DFT results

TiW3 (space group No. 223) / DFT-r2SCAN / average volume per atom: 16.2 Å³ per atom
KNa2BiO4 (space group I-42m) / DFT-PBEsol / bulk modulus B: 35 GPa
InCaGeH (space group No. 156) / PET-MAD-S 1.6 (machine-learned potential) / average volume per atom: 20.3 Å³ per atom
ordered K0.4Li0.6I (space group No. 12), strained +3.6% in shear between [001] and [010] / DFT (LDA) / strain energy per atom: 1.276 meV/atom / shearing stress (τ): 0.361 GPa
ScVO4 (space group P2/c), at 3 GPa / DFT-PBEsol / average volume per atom: 9.9 Å³ per atom; vs lab value: ScVO4 (I41/amd) at ambient pressure: volume = 11.72 Å³/atom (diffraction)
GaZnZr4 (space group No. 97) / DFT-HSE06 / density of states N(E) averaged over approximately E_F ± 0.4 eV: 0.654 states/eV per atom
MgCdPt2In2 (space group P-4m2), +2% biaxial strain in the (001) plane, other dimensions held / DFT (LDA) / density of states N(E) averaged over approximately E_F ± 0.2 eV: 0.419 states/eV per atom
Mg4TaNbN6 (space group Cm), +1.6% biaxial strain in the (100) plane / DFT-HSE06 / theoretical bandgap: 3.85 eV